Simulation summary

ordered W$_{0.5}$Mo$_{0.5}$SSe (P-6m2, no. 187), under biaxial strain of -3% in the (0001) plane; PBE+D3(BJ); computed E$_{g}$ (direct) 1.127 eV; vs observed: W0.5Mo0.5SSe (alloy, P63/mmc): optical gap = 1.74 eV (nanostructure, UV-Vis absorbance)
LiGaAsCl (I2$_{1}$2$_{1}$2$_{1}$, no. 24), under biaxial strain of -2% in the (010) plane; RPBE; computed VBM–CBM gap 1.32 eV
EuGe2-type CaSi$_{2}$; DFT (PBE); volume per atom 21.6 Å3/atom; vs observed: volume = 22.25 Å³/atom (diffraction)
Sr$_{2}$SnTiO$_{6}$ (P4/mmm, no. 123); DFT (PBEsol); density ρ 5.766 g/cm³; mean NN distance 2.121 Å; lattice parameter along the a axis 3.986 Å; length of lattice vector c 7.935 Å; avg. NN distance at the Sr site (12 neighbors) 2.815 Å